Within r2SCAN+D3(BJ)-ATM, thallium substituting for gallium (Tl_Ga) in BaSr2Ga2Al3 (P63/mmc) (1 in 8) is found to have a substitution energy of 0.27 eV. Within r²SCAN, Sc3Zr5N8 (R-3m) is found to have a lattice constant a of 6.436 Å and a lattice constant c of 15.77 Å. Within LDA (VWN), a (001)-oriented surface of rock salt plutonium monoantimonide (15.3 Å film) (remark: doubtful: it includes the strain energy of another functional's geometry) is found to have a surface energy of 0.83 J/m². WPt12Cu3 (P4/mmm) was studied in r²SCAN (remark: doubtful: it includes the strain energy of another functional's geometry), where its energy of formation equals -0.17 eV per atom. A (11-20)-oriented surface of SrMgPd2 (R-3m) (4.5 Å film) was studied in HSE03, where its calculated band gap equals 0.00 eV. Experimentally, CuInCr4S8 (F-43m) has an ordered moment of 2.54 μB (A-site ordered spinel (breathing pyrochlore), for Cr, 2 K, powder neutron diffraction). Within HISS, A-site-ordered spinel CuInCr4S8 is found to have a largest spin moment on one atom of 2.960 μB. Within r2SCAN+SOC, Pd2AsTe (P21/c) is found to have a density of states within about 0.4 eV of the Fermi level of 0.452 states/eV per atom. Neutral antisite lead on the tin sublattice (Pb_Sn) (next to 6 Se) in Pb3Sn2Se4Te (Cm) (30-atom cell) was studied in WC, where its calculated widest gap near the Fermi level equals 0.328 eV and its calculated gap between filled and empty levels equals 0.328 eV.